DFT results

formula; space group; case; method; remark; result; expt.
Ga₃AlPAs₃; Pmm2; (001) biaxial strain, ε = +0.5%; r2SCAN+D4; -; "energy relative to the unstrained structure 0.444 meV/atom; average in-plane stress (σxx + σyy)/2 (tensile > 0) 0.645 GPa"; -
Ba₂O₅I; C2; -; r2SCAN meta-GGA; -; atomic volume 21 Å³/atom; -
CdTaN2; P4/mmm; -; rMS-RPBEl; -; atomic volume 12 Å³/atom; -
InGaAlAs₃; P3m1; -; r2SCAN meta-GGA; -; "length of lattice vector a 4.109 Å; unit-cell edge length c 10.11 Å; density 4.900 g/cm^3; mean NN distance 2.482 Å"; -
PtZn₃; P6̄m2; -; WC; -; "density of states within about 0.2 eV of the Fermi energy 0.371 states/eV per atom; mean Fermi speed 7.495 10⁵ m/s"; -
alpha-Zn₂V₂O₇; -; -; r2SCAN+rVV10; -; atomic volume 13 Å³/atom; Zn2V2O7 (C2/m): volume 12.71 Å³/atom (diffraction)
HfTiRuPtSb₂; Cc; +2.4% axial strain in the [010] direction; r2SCAN meta-GGA; -; "energy relative to the unstrained structure 6.306 meV/atom; uniaxial stress (tension positive) 4.201 GPa"; -
V₂ZrS₅Te; P3m1; lattice fixed to that of V₂MoS₅Te; HISS; -; calculated Eg 0.0 eV; -
BaCN2; C2/m; -; DFT-LDA; -; calculated Eg 2.6 eV; -
BaHfRuAs2; I-4m2; -; mBEEF; -; density of states within about 0.2 eV of the Fermi energy 0.484 states/eV per atom; -
Pb₂BiNbO₆; P4/mmm; -; PET-OMat-S (machine-learned potential); -; lowest zone-center optical phonon frequency (negative if imaginary) -230.4 cm-1; -
Ba2ScO3; Immm; +0.75% uniaxial strain along [001]; HSE06 hybrid DFT; without LO-TO splitting; top zone-centre optical mode 455 cm-1; -
AgSn; P4/nmm; -; r2SCAN-L; doubtful: it relaxed to a cell whose proportions differ from the given one's by over 8%; calculated Eg 0.0 eV; -
Sc₄Al₃; P6/mmm; -; WC; -; density of states within about 0.2 eV of the Fermi energy 1.288 states/eV per atom; -
TiIn₆; Fm3̄m; -; r2SCAN meta-GGA; -; atomic volume 24 Å³/atom; -
NbMoSe₃Te; P3m1; -; r2SCAN+rVV10; doubtful: two programs disagree under rVV10; magnetic moment per atom 0.1 μ_B/atom; -
VPd3Au2; Cmmm; -; BEEF-vdW; not the ground state; atomic volume 16 Å³/atom; -
In4AlSb3As2; Imm2; -; TASK; -; calculated Eg 0.6 eV; -
TaIr₄Al₅; P4/mmm; -; MACE-MPA-0 (machine-learned potential); -; lowest zone-center optical phonon frequency (negative if imaginary) 59.45 cm-1; -
HfTiNb₈; Cmmm; (010) biaxial strain, ε = +3%; HSE06 hybrid DFT; -; atomic volume 19 Å³/atom; -
TaNbWMo; F4̄3m; -; mBEEF; -; formation energy -0.1 eV/atom; -
Zr₃Ti₆CN₂; C2/m; (001) biaxial strain, ε = +2.4%; r2SCAN+SOC; -; atomic volume 16 Å³/atom; -
In4Ga2P3Bi3; Pmm2; -; DFT (PBEsol); -; "density of states within about 0.4 eV of the Fermi energy 0.135 states/eV per atom; G_Hill 18.87 GPa; E_Hill 50.36 GPa; νH 0.334; longitudinal sound speed in the polycrystalline material 3.479 km s⁻¹; polycrystalline transverse sound velocity 1.736 km s⁻¹"; -
BaCdBiBr; R3̄m; -; MS0; -; calculated Eg 0.0 eV; -